Formula, Space group, System, Method, Result, experimental value
CaCrB4, Cmmm, -, DFT-r2SCAN, shear modulus 172 GPa; Young's modulus 382 GPa, -
NaMoAs2 (11-21), P-6m2, -, r²SCAN+rVV10, surface energy 0.71 J/m2, -
Ti2OsO6, Pmma, -, DFT-r2SCAN, energy of formation -2.54 eV/atom, -
NbMoO4, P2/c, (10-1) surface, DFT-r2SCAN, surface energy 1.42 J/m2, -
TeO3 (tellurium trioxide), R-3c, -, DFT-HSE06, calculated band gap 3.08 eV, "band gap 3.25 eV (VF3-type rhombohedral (phase I, beta-TeO3), powder)"
BaSi2O5 (barium disilicate), Pnma, -, DFT-r2SCAN, energy of formation -3.17 eV/atom, formation enthalpy -585.5 kcal/mol (298 K)
Cu3Sn4, C2/m, -, DFT-r2SCAN, density 8.02 g/cm³; energy above competing phases 78 meV/atom; cohesive energy 3.45 eV/atom; states at Fermi level 0.33 per eV per atom, -
Rb2CuTaTe2Se2, C2/c, -, r²SCAN+rVV10, energy of formation -0.93 eV/atom, -